C5H15NO6P2 (P-1): theory against experiment

Volume
- calculated, r2SCAN+rVV10: 8.39 Å³/atom
- expt.: 8.92 Å³/atom (293 K, diffraction)